Computed values

LDA predicts that the (001) face of NaCl-type GaTe (17.4 Å thick film) has a vacuum work function of 4.76 eV.
PBEsol predicts that NbC (P-6m2) has an atomic volume of 11.3 Å³ per atom. Experimentally, NbC (Fm-3m) has a volume of 11.16 Å³/atom (diffraction).
PBEsol predicts that the (100) face of MnNb$_8$ (I4/mmm) (4.8 Å thick film) has a N(E) within ~0.2 eV of E$_F$ of 1.192 states/eV per atom.
PBEsol predicts that a neutral francium interstitial in AuFr$_4$Cl$_3$ (Cmmm) (calculated in a cell of 32 atoms) (remark: doubtful) has a total spin magnetic moment of the cell of 0.500 μ_B and a maximum site-projected spin moment of 0.029 μ_B.
MACE-MPA-0 (machine-learned potential) gives scandium on the titanium site in Mo$_4$Ti (R$\bar{3}$m) (1/7 substitution) a ΔE$_{sub}$ of 0.86 eV.
HISS predicts that the (100) face of Ag$_3$BaSb$_2$ (C2/m) (7.9 Å thick film) has a vacuum work function of 3.51 eV.
r2SCAN gives ordered PtSe$_{0.5}$S$_{0.5}$ (P4/mmm) a N(E) within ~0.4 eV of E$_F$ of 0.468 states/eV per atom, a G$_H$ of 39.54 GPa, a VRH Young's modulus of 109.3 GPa, an enthalpy of mixing ΔH$_{mix}$ from the Fm$\bar{3}$m end members PtS and PtSe of 32.45 meV/atom, a Poisson's ratio from the Hill-averaged bulk and shear moduli of 0.382 and a longitudinal sound speed in the polycrystalline material of 4.116 km s⁻¹.
HSE06 gives calcium on the gold site in Au$_2$Nb$_3$ (I4/mmm) (1/10 substitution) a ΔE$_{sub}$ of 1.46 eV.
PBEsol+SOC gives double perovskite OsCoSr$_2$O$_6$ (I4/m) a magnetization M of 0.38 μB per atom.
r2SCAN gives the (110) surface of NpO2 (Fm-3m) (9.4 Å film) an electron affinity (EA) of 2.58 eV.
PET-OMat-S (machine-learned potential) gives Al$_4$Ni$_2$PtCo (P4mm) (remark: without LO-TO splitting) a highest optical phonon frequency at Γ of 359 cm-1.
MACE-MPA-0 (machine-learned potential) predicts that Co2Fe3Ni3 (P4mm) has an atomic volume of 11.4 Å³ per atom.
PBEsol predicts that a neutral missing cadmium atom (site 2 of 4) in Cd$_6$SSe$_5$ (Cmmm) (24-atom cell, chemical potentials of the pure elements) has a formation energy of 2.17 eV.
vdW-DF gives a neutral aluminum interstitial in ordered Ga$_{0.8}$Al$_{0.2}$As$_{0.6}$Sb$_{0.4}$ (Cm) (calculated in a cell of 30 atoms) a calculated HOMO-LUMO gap of 0.000 eV.
r²SCAN+SOC gives the (11$\bar{2}$0) face of TaHf$_2$VC$_4$ (R$\bar{3}$m) (7.9 Å thick film) a vacuum work function of 3.73 eV.
HSE06 gives a neutral Se vacancy in TaMoS3Se (P-3m1) (36-atom cell, from the pure elements) (remark: doubtful: it includes the strain energy of another functional's geometry) a formation energy of 2.09 eV.